compound & space group & case & experiment & theory & remark & highest zone-center phonon frequency [cm⁻¹] \\
\hline
Hf3Ti2O10 & I4/mmm & - & - & MACE-MPA-0 (machine-learned potential) & without LO-TO splitting & 680 \\
cubic RbBr (rubidium bromide) & Pm-3m & - & RbBr (Fm-3m): highest zone-centre phonon 88 cm⁻¹ (film, far-infrared transmission) & DFT-LDA & without LO-TO splitting & 89 \\
tetragonal Be-Ru-Pt compound Be$_{2}$RuPt & P4/mmm & at 8 GPa & - & CHGNet 0.3.0 (machine-learned potential) & without LO-TO splitting & 409 \\
cubic In-Cu compound In$_{2}$Cu & Fm-3m & +1.6% uniaxial strain along [001] & - & PET-OMat-S (machine-learned potential) & without LO-TO splitting & 141 \\